First-principles data

laurionite-type SrHOI | r2SCAN meta-GGA | mean atomic volume 22.3 A^3/atom
WAlO4 (space group #12) | SOGGA | mean atomic volume 9.9 A^3/atom; vs observed: volume = 9.78 Å³/atom (diffraction)
In2SnSe (space group #122) | PET-OMat-S+D3(BJ) (machine-learned potential) | mean atomic volume 33.1 A^3/atom
Bi2Te2Se (space group #8) | r2SCAN+D3(BJ) | mean atomic volume 33.5 A^3/atom
BaGa5 (space group #191) | MACE-MPA-0 (machine-learned potential) | mean atomic volume 23.5 A^3/atom
Mg4ZnS4Se (space group #8) | GGA-PBEsol | mean atomic volume 22.5 A^3/atom
Hg3In2GaTe3I3 (space group P31m) | HSE06+D3(BJ) | mean atomic volume 33.7 A^3/atom
RaCd2P2 (space group I4/mmm) | r2SCAN meta-GGA | mean atomic volume 25.8 A^3/atom
Ti3CuAl2 (space group P2/m) | r2SCAN+D3(BJ)-ATM | mean atomic volume 15.2 A^3/atom
Mo3Rh (space group #223) | PET-OMat-S (machine-learned potential) | mean atomic volume 15.4 A^3/atom
BaYbLuNiO5 (space group Imm2) | GGA-PBEsol (remark: doubtful: the pseudopotential, basis or grid may have caused an error) | mean atomic volume 12.8 A^3/atom
CaO2 (space group #15) | MACE-MPA-0 (machine-learned potential) | mean atomic volume 12.9 A^3/atom
YFeI (space group #12) | rev-vdW-DF2 | mean atomic volume 25.8 A^3/atom
MgPrPtIn3 (space group Pmma) | MACE-MPA-0 (machine-learned potential) | mean atomic volume 23.4 A^3/atom
NpCu2Ge2 (space group #139) | r2SCAN meta-GGA | mean atomic volume 17.0 A^3/atom
AgAlSeS (space group #24) | PET-OMat-S (machine-learned potential) | mean atomic volume 23.4 A^3/atom